Calculated properties

| formula | symmetry | case | functional | result | experiment |
|---|---|---|---|---|---|
| InS | P41212, No. 92 | - | HSE06 | calculated direct band gap 2.886 eV; median optical transition energy E_med 5.646 eV | InS (orthorhombic, Pnnm): smallest direct gap 2.58 eV (single crystal, 10 K, optical absorption) |
| CHN5O3 | Cc, No. 9 | - | DD-r²SCANH | calculated direct band gap 7.114 eV | - |
| Ba2BiPO6 | Fm-3m, No. 225 | - | LDA (VWN) | calculated direct band gap 2.986 eV | - |
| C6F15P | R-3, No. 148 | 6 GPa | r²SCAN+D3(BJ) | calculated direct band gap 5.024 eV | - |
| Sn2Te5 | C2/m | - | HSE06 | calculated direct band gap 0.909 eV | - |
| CdSc2SiO6 | R3, No. 146 | constrained to the CdIn2SiO6 lattice | TPSS | calculated direct band gap 3.652 eV | - |
| Y4Ti3O12 | R-3, No. 148 | constrained to the La4Ti3O12 lattice | DD-RSH-CAM | calculated direct band gap 5.118 eV | - |
| SrTlO6I | P312 | - | r²SCAN | calculated direct band gap 2.243 eV | - |
| SnWO5 | C2, No. 5 | +1% [010] uniaxial strain | evGW@r²SCAN | calculated direct band gap 4.850 eV | - |
| Be2Zn2STe3 | R3m | - | HSE06 | calculated direct band gap 1.697 eV; G_H 34.48 GPa; modulus of elasticity (Hill average) 86.53 GPa; second-order elastic constant C11 108.5 GPa; second-order elastic constant C12 33.70 GPa; second-order elastic constant C13 30.02 GPa | - |
| LiBa2CuSb2 | P-6m2, No. 187 | - | PBE0-1/3 | calculated direct band gap 2.132 eV | - |
| ZnCd4S4Se | P1, No. 1 | - | LDA | calculated direct band gap 0.836 eV | - |
| GaAl4N2As3 | I-4m2, No. 119 | - | PBEsol | calculated direct band gap 0.985 eV | - |
| In2Se5 | Cc | -1% uniaxial strain along [100] | HSE06+D3(BJ) | calculated direct band gap 2.046 eV | - |
| BaSrO4 | C2/m | at 12 GPa | sX-LDA | calculated direct band gap 4.021 eV; median optical transition energy E_med 11.94 eV | - |
| Ga4SnSb2Se | I-42m | - | HSE12s | calculated direct band gap 0.671 eV; direction-averaged hole mass m_h (harmonic mean) 0.109 m_e | - |